First-principles data

Compound	Space group	Functional	Result
GeMgNa2O4	Pc, no. 7	a hybrid's calculation of manganese's light (HSE06 ΔSCF on r²SCAN+U's structure, scaled to measurement)	emission energy Eem of Mn²⁺ 2.352 eV
Co-Ga-Al compound CoGaAl	Pmmm, no. 47	r2SCAN	E_form -0.28 eV/atom